Calculated properties

- Ta2W3Mo2 in R-3m, No. 166, -1% biaxial strain in the (0001) plane: r²SCAN+SOC computed band gap 0.00 eV
- Ba2MgUO6 in Fm-3m, No. 225, +1% biaxial strain in the (111) plane: GGA-PBEsol (remark: without LO-TO splitting) top optical phonon 738 cm⁻¹ [lab value: unstrained Ba2MgUO6 (Fm-3m): highest zone-centre phonon 753 cm⁻¹ (powder, Raman)]
- ordered Ta1.5Nb0.5WPt in Pmm2, No. 25: GGA-PBEsol density of states within about 0.2 eV of the Fermi level 0.792 states/eV per atom
- LuTe in P-6m2, on the lattice of HfTe: HSE06 computed band gap 0.00 eV
- RuAgF6 in R-3, No. 148, +2.4% uniaxial strain along [0001]: PBEsol+DMFT largest lasting moment of a d shell in the paramagnet 2.683 μB, largest instantaneous moment of a d shell 2.886 μB
- ordered AgInS1.5Te0.25Se0.25 in P1, No. 1: optB88-vdW (remark: doubtful: it includes the strain energy of another functional's geometry) energy of formation -0.50 eV per atom
- Cu5Ag5Sn2 in Pmmm: r²SCAN density 9.620 g/cm³, mean distance to the nearest neighbour 2.698 Å, lattice constant a 4.101 Å, lattice constant b 4.135 Å, lattice constant c 11.14 Å, mean distance from the Cu site to its 12 nearest neighbours 2.747 Å
- InCrO2 in C2/m, +1.5% biaxial strain in the (010) plane: PBEsol+DMFT largest lasting moment of a d shell in the paramagnet 2.929 μB, largest instantaneous moment of a d shell 3.072 μB
- YGeTaO6 in P-31c, on the lattice of YTiTaO6: r²SCAN computed smallest direct gap 3.949 eV
- ordered HgSe0.5Te0.5 in P-4m2, No. 115, P-4m2 order with 33% unlike pairs: Stillinger-Weber (force field) volume 30.8 Å³ per atom
- C12H16NiO2S8 in P-1, No. 2, at 4 GPa: HSE06+D3(BJ) computed smallest direct gap 0.777 eV, hole mass (harmonic mean over directions) 0.972 m_e
- Cs3ReH6 in Fm-3m, No. 225: r²SCAN net moment 0.20 μB per atom
- Li6TiFe5O12 in C2: PBE+U energy of formation -2.14 eV per atom
- NaSbTe2 in P1, P1 order with 58% unlike pairs: r²SCAN hole mass (harmonic mean over directions) 0.825 m_e, energy relative to the C2/c order 10.73 meV/atom
- Zr5Ta in P-62m, No. 189: HSE12s+SOC density of states within about 0.2 eV of the Fermi level 1.003 states/eV per atom
- AlTaO4 in P1: HSE06 computed smallest direct gap 4.586 eV